A Se-on-N substitution in MoN<sub>2</sub> (P-6m2, hexagonal) (1/36 substitution) was studied in HSE06, where its theoretical widest gap in the density of states around E<sub>F</sub> equals 1.120 eV and its theoretical electronic gap between occupied and empty levels equals 0.000 eV.

Cl substituting for As in zinc-blende GaAs (F-43m) (1 in 27) was studied in HSE06, where its theoretical widest gap in the density of states around E<sub>F</sub> equals 1.040 eV. As measured, undoped GaAs (zincblende, F-43m) has a band gap of 1.43 eV.

Sc<sub>2</sub>MnTiO<sub>6</sub> (R3, rhombohedral) was studied in HSE06, where its theoretical widest gap in the density of states around E<sub>F</sub> equals 3.647 eV, its theoretical electronic gap between occupied and empty levels equals 3.647 eV and its largest local spin magnetic moment μ<sub>spin</sub> equals 4.314 μ_B.

A neutral Zn vacancy in Fr<sub>2</sub>ZnTe<sub>2</sub> (C2/c, monoclinic) (simulation box of 30 atoms) was studied in r2SCAN, where its theoretical widest gap in the density of states around E<sub>F</sub> equals 1.727 eV and its theoretical electronic gap between occupied and empty levels equals 0.263 eV.

Within r²SCAN+rVV10, NaIn2BiI6 (R3) is found to have a theoretical widest gap in the density of states around E<sub>F</sub> of 2.227 eV and a theoretical electronic gap between occupied and empty levels of 2.227 eV.

ordered Ga<sub>0.875</sub>Al<sub>0.125</sub>P<sub>0.5</sub>As<sub>0.5</sub> (P3m1, trigonal) was studied in LDA, where its theoretical widest gap in the density of states around E<sub>F</sub> equals 0.836 eV and its theoretical electronic gap between occupied and empty levels equals 0.836 eV.

A neutral O vacancy (site 1 of 4) in Sn2GeSiO8 (Imm2) (36-atom cell) was studied in DD-RSH-CAM, where its theoretical widest gap in the density of states around E<sub>F</sub> equals 3.838 eV and its theoretical electronic gap between occupied and empty levels equals 3.838 eV.

Within HISS, a neutral Cs vacancy in CsCl<sub>2</sub> (P-1, triclinic) (simulation box of 30 atoms) is found to have a theoretical widest gap in the density of states around E<sub>F</sub> of 2.079 eV, a net μ<sub>spin</sub> per cell of 1 μ_B and a largest local spin magnetic moment μ<sub>spin</sub> of 0.398 μ_B.

Within PBEsol, a Rh-on-Ga substitution in chalcopyrite AgGaSe<sub>2</sub> (1/10 substitution) is found to have a theoretical widest gap in the density of states around E<sub>F</sub> of 0.272 eV and a theoretical electronic gap between occupied and empty levels of 0.000 eV. As measured, undoped AgGaSe2 (I-42d) has a band gap of 1.8 eV (powder, optical band gap).

A Be-on-Cd substitution in cubic CdS (F-43m, cubic) (1/16 substitution) was studied in HSE06, where its theoretical widest gap in the density of states around E<sub>F</sub> equals 2.304 eV and its theoretical electronic gap between occupied and empty levels equals 2.304 eV. Experiment gives undoped CdS (zincblende, F-43m) a band gap of 2.53 eV (300 K, direct).

A neutral Ga antisite on the As site (site 7 of 8) in ordered Ga<sub>0.25</sub>Al<sub>0.75</sub>As (P3m1, trigonal) (simulation box of 64 atoms) was studied in HISS, where its theoretical widest gap in the density of states around E<sub>F</sub> equals 0.749 eV and its theoretical electronic gap between occupied and empty levels equals 0.000 eV. As measured, undoped Ga0.25Al0.75As (alloy, F-43m) has a band gap of 2.0 eV (300 K, indirect, Schottky barrier photoresponse).

Within optB88-vdW, Sn<sub>3</sub>Ge<sub>3</sub>Se<sub>2</sub>Te<sub>4</sub> (P1, triclinic) is found to have a theoretical widest gap in the density of states around E<sub>F</sub> of 0.454 eV and a theoretical electronic gap between occupied and empty levels of 0.454 eV.

Te substituting for Se in Mg3ZnSe4 (P-43m) (1 in 16) was studied in SCAN0, where its theoretical widest gap in the density of states around E<sub>F</sub> equals 3.986 eV and its theoretical electronic gap between occupied and empty levels equals 3.986 eV.

Within RS-DDH, a P-on-N substitution (next to 2 Al, 3 In and 1 Sc) in Sc<sub>2</sub>In<sub>3</sub>AlN<sub>6</sub> (P2/m, monoclinic) (1/12 substitution) is found to have a theoretical widest gap in the density of states around E<sub>F</sub> of 0.874 eV and a theoretical electronic gap between occupied and empty levels of 0.874 eV.

YbBr<sub>2</sub> (Pbcn, orthorhombic) was studied in PBEsol, where its theoretical widest gap in the density of states around E<sub>F</sub> equals 0.597 eV and its theoretical electronic gap between occupied and empty levels equals 0.597 eV.

Within r2SCAN, LiBeN (P2<sub>1</sub>/c, monoclinic) is found to have a theoretical widest gap in the density of states around E<sub>F</sub> of 3.246 eV and a theoretical electronic gap between occupied and empty levels of 3.246 eV.